Simulation summary

Within BLYP, tetragonal TaAu (space group #123) is found to have an electronic density of states near the Fermi level (within about 0.4 eV) of 0.839 states/eV per atom.
trigonal Hf2V4CN5 (space group #156) was studied in MS1, where its electronic density of states near the Fermi level (within about 0.4 eV) equals 0.595 states/eV per atom.
Y8Si5C (space group I-4) (+2.4% biaxial strain in the (001) plane) was studied in PBEsol, where its electronic density of states near the Fermi level (within about 0.4 eV) equals 0.424 states/eV per atom, its energy relative to the unstrained structure equals 14.33 meV per atom and its mean in-plane stress (negative in compression) equals 4.059 GPa.
SrNi2Al9 (space group P6/mmm) was studied in WC, where its electronic density of states near the Fermi level (within about 0.4 eV) equals 0.349 states/eV per atom.
AlB2-type MnB2 (space group P6/mmm) (+0.75% uniaxial strain along [1-100]) was studied in LDA, where its electronic density of states near the Fermi level (within about 0.4 eV) equals 0.307 states/eV per atom and its maximum local spin moment equals 2.191 μB. Measurements on unstrained MnB2 (P6/mmm) find an ordered moment of 2.6 μB (powder, for Mn, neutron diffraction).
orthorhombic ordered Ta0.5Nb0.5Ru (space group #74) was studied in r2SCAN, where its electronic density of states near the Fermi level (within about 0.4 eV) equals 0.842 states/eV per atom, its highest phonon frequency at q = 0 for the cell used in the calculation equals 234.7 cm-1 and its mixing enthalpy with respect to Cmmm TaRu and Cmmm NbRu equals 1.143 meV per atom.
tetragonal Sc3Cu2Al (space group #123) was studied in PBEsol, where its electronic density of states near the Fermi level (within about 0.4 eV) equals 0.742 states/eV per atom.
hexagonal Ta2NiAl3 (space group #194) (P = 10 GPa) was studied in r²SCAN+rVV10, where its electronic density of states near the Fermi level (within about 0.4 eV) equals 0.383 states/eV per atom.